Calculated properties

- ordered CsZnSbSe0.5S2.5 (space group Cm, #8): DFT (LDA) volume 26.5 Å³/atom
- ordered In0.25Ga0.25Al0.5N (space group P-42m, #111), +2.25% shear strain between [110] and [001]: DFT-PBEsol lowest optical phonon at the zone centre (negative if imaginary) 152.7 cm⁻¹, mean electronic relative permittivity 5.725, long-wavelength refractive index (mean over directions) 2.393
- magnesium calcium chloride (MgCaCl4), 2D sheet: DFT-PBE (remark: without LO-TO splitting) highest zone-center phonon 331 cm-1
- ordered Sn0.75Si0.75Ge0.5C (space group P3m1, #156): DFT (LDA) (remark: doubtful: it includes the strain energy of another functional's geometry) formation energy 0.46 eV/atom
- ordered Sc0.5Al0.5N (space group R3m, #160): PET-OMat-S (machine-learned potential) volume 12.7 Å³/atom
- yttrium chromium germanide (YCr6Ge6) (space group P6/mmm, #191), +1% uniaxial strain along [0001]: DFT-PBE theoretical band gap 0.00 eV [measured: unstrained YCr6Ge6 (P6/mmm): band gap = 0 eV (a metal, no gap)]
- hexagonal CdTe (space group P6_3mc, #186), +1.5% uniaxial strain along [1-100], other dimensions held: PET-OMat-S+D3(BJ) (machine-learned potential) lowest optical phonon at the zone centre (negative if imaginary) 25.96 cm⁻¹
- vanadium niobium oxide (VNbO4) (space group Cmmm, #65): DFT-PBEsol magnetic moment 0.31 μB/atom
- W-Mo compound WMo2 (space group Fmmm, #69), +1.5% biaxial strain in the (001) plane: EAM (force field) (remark: without LO-TO splitting) highest zone-center phonon 255 cm-1
- ZrSi5N8 (space group Pm, #6): DFT-PBE volume 11.7 Å³/atom
- SnBiSbTe4, sheet, -1.5% biaxial strain in its plane: DFT-PBEsol energy relative to the unstrained cell 3.347 meV/atom, mean in-plane stress, positive in tension -1.577 N/m
- cesium cobalt zinc oxide (Cs2CoZn2O4) (space group C2/c, #15): PBE+U theoretical gap between filled and empty bands at the mesh's k-points, which can be wider than the band gap (0 if under 0.1 eV) 1.77 eV
- K2CoTe2O6 (space group C2/m, #12): PBE+U volume 17.3 Å³/atom
- ordered PbHf0.5Ti0.5O3 (space group I4mm, #107), +1% biaxial strain in the (100) plane: PET-OMAD-S+D3(BJ) (machine-learned potential) energy relative to the unstrained cell 1.860 meV/atom, mean in-plane stress, positive in tension 2.312 GPa
- ZnNi3O4 (space group R-3m), -2% biaxial strain in the (0001) plane: PET-OMat-S (machine-learned potential) volume 9.4 Å³/atom
- ordered MoS0.25Se1.5Te0.25 (space group Pm, #6), +3% uniaxial strain along [010]: PBE+D3(BJ) theoretical smallest direct gap 1.085 eV